Simulation summary

wurtzite indium phosphide in P63mc, no. 186, neutral In vacancy defect (v_In), 36-atom supercell by PBE (remark: doubtful: the moment doesn't fit the electron count, so bands are partly filled on this k-mesh) -> calculated widest band gap in the vicinity of the Fermi level 0.447 eV, calculated energy gap between occupied and unoccupied states 0.000 eV [expt.: InP (P63mc): band gap = 1.42 eV (nanostructure, 300 K, photoluminescence)]
Co3Mo(111) in Pm-3m, no. 221, 8.2 Å thick layer by PBE -> average DOS within approximately ±0.2 eV of the Fermi level 1.143 states/eV per atom, spin polarisation of the electronic states near the Fermi level -33.28 %, highest spin magnetic moment among all atomic sites 0.607 μ_B
Zn2Cd2Mg2SO5 in Cm, no. 8 by PBE -> alloy formation enthalpy from the Cmc21 parent compounds MgCdZnO3 and MgCdZnS3 78.58 meV atom⁻¹
Ga2NP in P3m1, no. 156, neutral Ga vacancy defect (v_Ga) (site 4 of 6), 36-atom cell, chemical potentials of the pure elements by PBE+D3 (remark: doubtful: it includes the strain energy of another functional's geometry) -> energy of formation 2.7 eV
Ag2Se in P212121, (100) surface, 4.5 Å film by revPBE -> IP 5.4 eV
PdAg2 in C2/m by PBEsol -> minimum interatomic distance 2.805 Å
TiHfZn2Cu4Se8 in C2, no. 5 by PBEsol -> heat of formation -0.6 eV/atom
ordered Sc0.5Al0.5N in R-3m, no. 166, Hf substituting for Sc (Hf_Sc), +2% equibiaxial strain in (0001) ∥ cubic {111}, replacing 1 in every 8 by LDA -> substitutional energy -0.1 eV
Ga6N5As in P3m1, no. 156, neutral N vacancy defect (v_N) (site 2 of 5), 36-atom cell, chemical potentials of the pure elements by PBEsol -> energy of formation 1.5 eV
ordered Si0.75Ge0.25O2 in C2, no. 5 by PBE -> electron effective mass m* 0.62 m_0
Al6TiPt2 in C2/m, no. 12, Cd substituting for Al (Cd_Al) (4-fold site), 1/24 substitution by PET-MAD-S 1.6 (machine-learned potential) -> substitutional energy 1.6 eV
Al2Ga3P2As3(11-20) in R3m, no. 160, 6.0 Å thick layer by PBE+D3 (remark: doubtful: it includes the strain energy of another functional's geometry) -> γ_surf 0.9 J m-2